Calculated properties

We ran CAM-B3LYP+SOC on AgCuCdSiTe4 (I-4, no. 82) (biaxially strained by +2% in the (110) plane, cell otherwise fixed) and found that its calculated E_gap is 3.11 eV.
When BaMgAg2Ga (Imm2) is calculated with HISS (remark: doubtful: it relaxed to a cell whose proportions differ from the given one's by over 8%), the volume per atom is 25.6 Å^3/atom.
When Nb3Ru4Al (Cmmm, no. 65) is calculated with PBEsol, the enthalpy of formation is -0.39 eV per atom.
We ran PBEsol on ScB2C2 (I4/mcm, no. 140) and found that its volume per atom is 8.9 Å^3/atom.
We ran HSE06 on TaMn4Ru (F-43m) (-1% biaxial strain in the (111) plane) (remark: without LO-TO splitting) and found that its ω_max(Γ) is 378 cm^-1.
Experiment gives unstrained ZnSe (zinc blende, F-43m) a highest zone-centre phonon of 205 cm⁻¹ (powder, 300 K, Raman scattering). When zinc-blende ZnSe (F-43m) (+0.75% uniaxial strain along [110]) is calculated with r²SCAN (remark: without LO-TO splitting), the ω_max(Γ) is 204 cm^-1.
When Sr2CuO4 (I4/mmm) (at 8 GPa) is calculated with PET-MAD-S 1.6 (machine-learned potential), the volume per atom is 12.3 Å^3/atom.
We ran PBEsol on Ba2PdCu (R3m, no. 160) (remark: without LO-TO splitting) and found that its ω_max(Γ) is 170 cm^-1.
When alpha′-Ag3In (Pm-3m) (+1% uniaxial strain along [111]) is calculated with PBEsol (remark: doubtful: the k-mesh, or the interpolation on it, may be too coarse), the E_strain is 0.018 meV atom⁻¹ and the σ (uniaxial, tension positive) is 0.453 GPa.
When TaC (Fm-3m) is measured, the resistivity is 25 μΩ cm (cubic (A1)). We ran r²SCAN on cubic TaC (remark: doubtful) and found that its bulk resistivity at room temperature is 19.8 μΩ-cm.
When Y2HfP3 (I4/mmm) is calculated with revTPSS, the density of electronic states g(E) within roughly 0.2 eV on either side of the Fermi level is 0.238 states/eV per atom.
We ran PET-OMAD-S (machine-learned potential) on LuAu4 (I4/mmm) and found that its volume per atom is 19.4 Å^3/atom.
We ran MACE-MPA-0 (machine-learned potential) on GaAlB2N4 (R3m) (at 10 GPa) and found that its volume per atom is 8.1 Å^3/atom.
In the lab, ZnO (P63mc) shows a volume of 11.90 Å³/atom (293 K, diffraction). When wurtzite ZnO is calculated with r²SCAN, the volume per atom is 11.9 Å^3/atom.
When MgZn3Sn4As8 (P1, no. 1) is calculated with HSE06 (remark: without LO-TO splitting), the ω_max(Γ) is 303 cm^-1.
When ZnSe0.5Te0.5 (alloy, F-43m) is measured, the band gap is 2.12 eV. We ran HSE03 on ordered ZnSe0.5Te0.5 (P-4m2, no. 115) and found that its calculated E_gap is 1.77 eV.
We ran r²SCAN on TaVNi6 (Cmmm, no. 65) (uniaxial [100] strain of +1%) and found that its cell parameter a is 5.070 Å, its cell length b is 7.226 Å, its lattice parameter c is 5.025 Å, its density is 10.54 g cm⁻³, its mean NN distance is 2.478 Å and its shortest V nearest-neighbour distance is 2.512 Å.
When TiMo2Al2 (P4/mbm, no. 127) is calculated with MACE-MPA-0 (machine-learned potential), the enthalpy of formation is -0.16 eV per atom.
We ran LDA on NaGaIn2I6 (R-3) and found that its enthalpy of formation is -0.82 eV per atom.
When Bi2Sb2S3Te3 (R-3m, no. 166) (+2.25% shear, axes [1-100] and [0001]) is calculated with rVV10, the E_strain is 1.165 meV atom⁻¹ and the shear stress is 0.559 GPa.
We ran PBEsol on YZr2Au (P4mm, no. 99) and found that its elastic-constant Debye temperature TD is 245.5 K.
When MgTe (F-43m) is measured, the band gap is 3.5 eV (quoted in the Experimental column of Table 1). When MgTe (P4/nmm, no. 129) is calculated with M05-2X, the calculated minimum direct energy gap is 4.783 eV.
We ran TPSS on Hf2SnS3Se3 (R3, no. 146) and found that its CBM effective mass is 0.54 m0.
When Ta2Pd (P4/nmm, no. 129) is calculated with r2SCAN+rVV10, the enthalpy of formation is -0.27 eV per atom.
We ran r²SCAN on MgGeO3 (C2/m, no. 12) and found that its average Ge-site bond length (4 nearest neighbors) is 1.771 Å.
When CdHgZn2S4 (Cm, no. 8) (uniaxial [010] strain of +0.75%) is calculated with r²SCAN (remark: without LO-TO splitting), the ω_max(Γ) is 316 cm^-1.
When CaRu2Ga3 (P6/mmm, no. 191) is calculated with optB88-vdW, the enthalpy of formation is -0.32 eV per atom.
We ran PBEsol on Ti4SnC2Se (P-6m2, no. 187) (lattice fixed to that of Zr4SnC2Se) and found that its phonon-induced electrical resistivity parallel to the basal plane at 300 K is 34.32 μΩ-cm, its total EPC strength λ is 0.311 and its electronic MFP λe (T = 300 K) is 4.815 nm.
We ran r2SCAN+SOC on ScCoIr2B2 (Cccm) (+1% biaxial strain in the (010) plane) and found that its calculated E_gap is 0.00 eV.
We ran HSE06 on BaZn2Si (R-3m) and found that its elastic-constant Debye temperature TD is 219.7 K.
When Lu2B (Fm-3m, no. 225) is calculated with SevenNet-l3i5 (machine-learned potential), the Voigt–Reuss–Hill shear modulus is 29.76 GPa, the polycrystalline Young's modulus (Hill) is 80.08 GPa, the C11 is 124.9 GPa, the C12 is 57.48 GPa, the C13 is 76.35 GPa and the C33 is 106.2 GPa.
We ran r²SCAN on CdCN2 (R-3m, no. 166) and found that its volume per atom is 8.8 Å^3/atom.